DFT (PBEsol) predicts that IrNi3Cu4 in I4/mmm (under an applied pressure of 15 GPa) has a calculated electronic band gap of 0.0 eV.
DFT (PBEsol) gives B2 PdAl (+1% [111] uniaxial strain) a calculated electronic band gap of 0.0 eV.
HSE06@PBE gives InAl2As3 in Imm2 a calculated electronic band gap of 1.8 eV.
HSE06 hybrid DFT gives FeCuSi in Cmcm (under an applied pressure of 8 GPa) a calculated electronic band gap of 0.0 eV.
r²SCANh gives MgScAlTe4 in I-4 (+1% uniaxial strain along [110], other dimensions held) a calculated electronic band gap of 2.2 eV.
HSE06 hybrid DFT gives KRuO3 in P2_1/c (remark: doubtful: the k-points may have missed a band edge, or a crossing of bands) a calculated electronic band gap of 2.3 eV.
HSE06 hybrid DFT predicts that Hf3ScBi2 in P-4m2 has a calculated electronic band gap of 0.0 eV.
r²SCAN+rVV10 predicts that Cu2TiSe2Te in Imm2 has a calculated electronic band gap of 0.5 eV.
GW (G0W0@HSE06) gives CuNCO in P2_1/m (ε_biax = +1.5% in the (001) plane, all other strains zero) a calculated electronic band gap of 5.3 eV.
TM predicts that HfSnPt2S8 in P2/m has a calculated electronic band gap of 0.0 eV.
HSE06@PBE predicts that wurtzite-derived BeSiN2 (-2.4% axial strain along [010] at fixed cross-section) has a calculated electronic band gap of 6.3 eV.
DFT (PBEsol) gives ZrScTi2V2Ru2 in P-4m2 a calculated electronic band gap of 0.0 eV.
mBJ predicts that Ba2BiNbO6 in R3 has a calculated electronic band gap of 3.4 eV. Measurements on Ba2BiNbO6 (double perovskite, R-3) find a band gap of 2.8 eV (film, 300 K, UV-vis-NIR absorption).
optB88-vdW gives VCoGe in Pnma (-0.8% biaxial strain in the (001) plane) a calculated electronic band gap of 0.0 eV.
M06-SX gives In3GaTeSe2S in P2/m (strained +1.5% in shear between [100] and [010]) a calculated electronic band gap of 1.3 eV.
r²SCAN+rVV10 gives SnS in P2_1/m (+1% isotropic strain within the (001) plane) a calculated electronic band gap of 0.6 eV. Experimentally, unstrained SnS (Pnma) has a band gap of 1.1 eV.